DFT results

With r2SCAN, we obtain for Y$_{6}$Co$_{2}$Ga (Immm, orthorhombic) a bulk elastic modulus of 53 GPa.
With r2SCAN, we obtain for HfZnAl (Imma, orthorhombic) (remark: the magnetic order is undecided) a largest atomic magnetic moment of 0.20 μB, a volume magnetization μ$_{0M}$ of 0.00 T, an absolute spin polarisation at the Fermi level of 0.00 % and a min(E$_{non}$-FM) − E$_{FM}$ of -3 meV per magnetic atom.
With vdW-DF-cx, we obtain for CrSe2 (P-3m1) an energy barrier for interlayer sliding of 2.31 meV/Å^2 and a sliding energy barrier (higher value if there are two interlayer gaps) of 2.31 meV/Å^2.
Calculations on the (001) surface plane of U$_{2}$CoAl$_{4}$Ge$_{2}$ (I4/mmm, tetragonal) with r2SCAN yield a workfunction of 2.53 eV.
With r2SCAN, we obtain for Zr$_{3}$O (R-3c, rhombohedral) a volume per atom of 18.0 A^3/atom. As measured, it has a volume of 17.83 Å³/atom (diffraction).
Calculations on Mn5Co6Al (Cmmm) with r2SCAN yield a bulk elastic modulus of 204 GPa.
Calculations on the (100) surface plane of Ba$_{3}$Sn$_{2}$S$_{7}$ (P2$_{1}$/c, monoclinic) with r2SCAN+rVV10 yield a surface energy of 0.48 J m-2.
With r2SCAN, we obtain for the (001) surface plane of Pd$_{5}$Te (C2/m, monoclinic) a surface energy of 1.17 J m-2.
Calculations on Fe4Ni5 (I4/mmm) with r2SCAN yield a mass per unit volume of 8.54 g/cm^3, a formation energy with respect to competing phases of 30 meV/atom, an energy of cohesion of 4.73 eV per atom and a total DOS at the Fermi energy of 0.98 per eV per atom.
Calculations on Sr3PbV12O32 (C2/m) with r2SCAN+U (remark: the magnetic order is undecided) yield a largest atomic magnetic moment of 0.77 μB, a volume magnetization μ$_{0M}$ of 0.07 T and a min(E$_{non}$-FM) − E$_{FM}$ of 0.0 meV per magnetic atom.
With r2SCAN, we obtain for La2ZnSb4 (P-4m2) a G of 31 GPa and a Young modulus of 78 GPa.
Calculations on Zr$_{3}$O$_{3}$N$_{2}$ (Cmcm, orthorhombic) with r2SCAN yield a mass per unit volume of 5.06 g/cm^3, a formation energy with respect to competing phases of 7 meV/atom and an energy of cohesion of 7.28 eV per atom.
With r2SCAN, we obtain for Na$_{7}$Sr$_{8}$Mn$_{8}$CoH$_{48}$ (P1, triclinic) a formation energy of -0.32 eV per atom.
With r2SCAN+rVV10, we obtain for Y$_{3}$MgIn$_{2}$ (P-3m1, trigonal) a Wulff-shape surface energy Σγ_hkl A$_{hkl}$/ΣA_hkl of 1.26 J m-2, a surface area fraction of the dominant form on the equilibrium crystal shape of 24 %, a Wulff shape flatness of 1.002, a Wulff shape elongation of 1, a degree of sphericity of the equilibrium crystal habit of 0.96 and a formation energy of a 5-nanometer particle of -0.260 eV per atom.
Calculations on the C interstitial (C$_{\mathrm{i}}$) in zinc blende Ge$_{0.5}$Si$_{0.5}$ (F-43m, cubic) with r2SCAN yield a binding energy of an extra carbon atom to the host lattice of -3.86 eV, an effective volume of one added carbon atom of 10.3 Å^3 and a difference in total cell magnetic moment (with minus without one interstitial C atom) of 0.00 μB.
Calculations on Sc$_{6}$ReSb$_{2}$ (P-62m, hexagonal) with r2SCAN+rVV10 yield a bulk elastic modulus of 83 GPa.